rock-salt LaTe (Fm-3m): theory against experiment

Lattice constant a. Calculations give 6.482 Å with optB88-vdW, 6.491 Å with r2SCAN, 6.456 Å with HSE06, 6.481 Å with SCAN, 6.403 Å with PBE+D3, 6.455 Å with PBE0, 6.57 Å with B3LYP, 6.439 Å with optB86b-vdW, 6.39 Å with PBEsol, 6.344 Å with LDA, 6.457 Å with r²SCAN+D3, 6.373 Å with revPBE+D3, 6.484 Å with PBE and 6.397 Å with AM05. In the lab it is 6.429 Å (NaCl type).

Resistivity at 300 K. Calculations give 24 μΩ cm with PBEsol with spin–orbit coupling, 23.48 μΩ cm with PBEsol, 30.28 μΩ cm with r2SCAN and 29.73 μΩ cm with the Boltzmann equation for a metal (on r²SCAN's electron-phonon coupling, with PBEsol's spin-orbit correction). In the lab it is 50 μΩ cm (NaCl type).

Thermal expansion at 300 K. Calculations give 11.3 10⁻⁶/K with PBEsol, 10.7 10⁻⁶/K with PBEsol, quasi-harmonic to first order and 5.442 10⁻⁶/K with PET-OMAD-S (machine-learned potential). Measurements give 18 10⁻⁶/K (293 to 573 K, X-ray).

Band gap. Calculations give 0.00 eV with rSCAN, 0.00 eV with vdW-DF3-opt2, 0.00 eV with PBE, 0.00 eV with r²SCAN+D3(BJ), 0.00 eV with LDA, 0.00 eV with PBEsol, 0.00 eV with LDA (VWN), 0.00 eV with SCAN, 0.00 eV with HSE06, 0.00 eV with PBE+D3, 0.00 eV with PBE+SOC, 0.00 eV with r²SCAN+SOC, 0.00 eV with r2SCAN and 0.00 eV with TM. Measurements give 0 eV (NaCl type, a metal, no gap).

Debye temperature. Calculations give 179.6 K with rev-vdW-DF2, 195.4 K with r2SCAN, 186.6 K with HSE06, 197.7 K with LDA, 198 K with r²SCAN+rVV10 and 194.1 K with PBEsol. Measurements give 175 K (NaCl type, calorimetric, from specific heat at helium temperatures).

Superconducting temperature. Calculations give 0.2 K with isotropic Eliashberg theory in PBEsol, 0.52 K with r2SCAN, 0.16 K with PBEsol with spin–orbit coupling, 0.19 K with PBEsol with spin–orbit coupling, by Allen and Dynes formula, 0.19 K with PBEsol with spin–orbit coupling, by McMillan's formula, 0.62 K with r²SCAN, by Allen and Dynes formula, 0.2 K with anisotropic Eliashberg theory in PBEsol and 0.6 K with r²SCAN, by McMillan's formula. Measurements give 1.48 K (NaCl type).

Volume. Calculations give 33.63 Å³/atom with HSE06, 32.61 Å³/atom with PBEsol, 33.37 Å³/atom with optB86b-vdW, 33.3 Å³/atom with vdW-DF3-opt2, 31.91 Å³/atom with LDA, 33.62 Å³/atom with PBE0, 32.86 Å³/atom with vdW-DF-cx, 32.71 Å³/atom with HSEsol, 33.85 Å³/atom with r²SCAN0, 34.23 Å³/atom with r2SCAN, 35.01 Å³/atom with rVV10, 34.08 Å³/atom with PBE, 35.07 Å³/atom with RPBE and 34.15 Å³/atom with CHGNet 0.3.0 (machine-learned potential). In the lab it is 33.22 Å³/atom (diffraction), 33.11 Å³/atom (diffraction), 32.91 Å³/atom (diffraction) and 33.32 Å³/atom (diffraction).

Bulk modulus. Calculations give 61.1 GPa with PBE0, 55 GPa with rVV10, 59.6 GPa with r²SCAN+D4, 62.2 GPa with revPBE+D3, 58 GPa with r2SCAN, 61.9 GPa with vdW-DF-cx, 53.4 GPa with B3LYP, 67.2 GPa with LDA, 62.3 GPa with PBEsol, 52 GPa with BEEF-vdW, 57.9 GPa with r²SCAN+rVV10, Reuss's bound at 300 K, 60.1 GPa with HSE06, 46.2 GPa with vdW-DF2 and 60 GPa with vdW-DF3-opt2. Measurements give 60.6 GPa and 55 GPa.

Formation energy. Calculations give -1.619 eV/atom with revPBE+D3(BJ), -1.675 eV/atom with MS2, -1.59 eV/atom with PBE, -1.559 eV/atom with RPBE, -1.566 eV/atom with BEEF-vdW, -1.603 eV/atom with PBE+D3, -1.848 eV/atom with r²SCAN+D3, -1.811 eV/atom with HSE06, -1.602 eV/atom with PBEsol, -1.829 eV/atom with r²SCAN, corrected for spin-orbit coupling, -1.836 eV/atom with r2SCAN, -1.821 eV/atom with PBE0, -1.617 eV/atom with LDA and -1.599 eV/atom with PET-OMat-S (machine-learned potential). Experiment gives -279.2 kJ/mol, or -1.447 eV/atom (formation enthalpy, 298 K, Knudsen effusion mass spectrometry).

Density. Calculations give 6.5 g/cm³ with SCAN, 6.784 g/cm³ with PBEsol, 6.56 g/cm³ with r²SCAN+rVV10, 6.64 g/cm³ with vdW-DF3-opt2, 6.49 g/cm³ with PBE, 6.46 g/cm³ with r2SCAN and 6.93 g/cm³ with LDA. Experiment gives 6.68 g/cm³ (cubic, theoretical density).